Al2 Bi3 Ga3 Sb2 (C2) (+1.6% biaxial strain in the (001) plane) was studied in SevenNet-l3i5 (machine-learned potential), where its V/N equals 33 Å3/atom. Within LDA, Ag3 Zn1 (P6₃/mmc) is found to have a DOS within ~0.2 eV of EF of 0.246 states/eV per atom. Within SG4, alpha-ZrCr₂ is found to have a minimum optical phonon frequency ω_min at the Γ point (imaginary modes negative) of 190.0 cm⁻¹. Within LDA, zinc-blende ZnSe (F-43m) is found to have a computed Eg of 1.3 eV. In the lab, it shows a band gap of 2.8 eV (bulk). Within r2SCAN, Cs1 Na1 O4 Os1 (I4̄) (-0.5% biaxial strain in the (100) plane) is found to have a minimum optical phonon frequency ω_min at the Γ point (imaginary modes negative) of 71.78 cm⁻¹, an average ε∞ of 2.462 and an orientationally averaged refractive index in the long-wavelength limit of 1.569. ordered InP₀.₂₅Sb₀.₇₅ (P3m1) was studied in PET-OMat-S (machine-learned potential), where its V/N equals 34 Å3/atom. Within PBEsol, Al8P5Sb3 (Pm) (+1.5% biaxial strain in the (010) plane) is found to have an energy relative to the unstrained structure of 4.604 meV per atom and a ⟨σ∥⟩ (tension positive) of 2.095 GPa. Within RPA@r2SCAN, Sc2PtAg (P4/mmm) is found to have a formation enthalpy of -0.8 eV atom⁻¹. rocksalt titanium monocarbide (Fm3̄m) was studied in MS-PBEl, where its V/N equals 10 Å3/atom. As measured, it has a volume of 10.13 Å³/atom (diffraction). Within GW (G0W0 from r2SCAN), Ca1 Pd1 Te1 (F4̄3m) is found to have a computed Eg of 0.5 eV. Cd3GeI8 (R-3m) was studied in HSE06, where its computed lowest direct band-gap energy E_dir equals 3.142 eV. Cd1 S2 Se1 Te1 Zn3 (Cm) was studied in Stillinger-Weber (force field), where its Voigt–Reuss–Hill shear modulus equals 35.18 GPa, its Hill-averaged Young's modulus equals 91.30 GPa, its highest Gamma-point phonon wavenumber of the calculated cell equals 425.2 cm⁻¹, its energy relative to the composition-weighted average of Zn₄SeS₂Te and Cd₄SeS₂Te in their Cm forms equals -15.80 meV per atom, its Poisson's ratio (Voigt–Reuss–Hill average) equals 0.298 and its longitudinal wave speed cL in a polycrystal equals 4.942 km s⁻¹. Within HISS, Ba1 Co1 O8 S2 (C2/m) is found to have a magnetization M of 0.2 μB per atom. C (Fd-3m) (+2.25% shear strain between [001] and [110]) was studied in AIREBO (force field), where its minimum optical phonon frequency ω_min at the Γ point (imaginary modes negative) equals 1604 cm⁻¹. Within r2SCAN, Ag5Sn (C2) (-2% biaxial strain in the (100) plane) is found to have a DOS within ~0.2 eV of EF of 0.266 states/eV per atom and a ⟨σ∥⟩ (tension positive) of -2.249 GPa. Ti2Sn (I4/mmm) (+1.2% shear strain between [001] and [100]) was studied in HSE06, where its minimum optical phonon frequency ω_min at the Γ point (imaginary modes negative) equals 191.4 cm⁻¹. Co1 N2 S2 Si2 (C2/m) (at 2 GPa) was studied in r2SCAN+rVV10, where its computed Eg equals 0.5 eV. disodium peroxide (NaO) (P6₃/mmc) was studied in AM05, where its V/N equals 13 Å3/atom. In experiments on NaO (P-62m), the volume is 12.48 Å³/atom (diffraction). cubic calcium difluoride (+1.12% shear strain between [001] and [110]) was studied in HSEsol, where its computed lowest direct band-gap energy E_dir equals 9.567 eV. Experiment gives unstrained CaF2 (Fm-3m) a smallest direct gap of 12.1 eV (far-UV reflectance). Br6 Cs1 In2 Y1 (R3) was studied in PBEsol, where its εs equals 11. Within rVV10, Bi1 Ge1 Se3 (P3̄1m) is found to have a c44 of 9.22 GPa, a highest Gamma-point phonon wavenumber of the calculated cell of 295.9 cm⁻¹ and a Poisson's ratio (Voigt–Reuss–Hill average) of 0.298. LuCo4Au (F-43m) was studied in r2SCAN, where its V/N equals 14 Å3/atom. KLuPo2 (P63/mmc) was studied in PET-MAD-S 1.6 (machine-learned potential), where its incompressibility equals 30 GPa. MgPbCdCuTe4 (P2/m) was studied in TASK, where its DOS within ~0.2 eV of EF equals 0.453 states/eV per atom.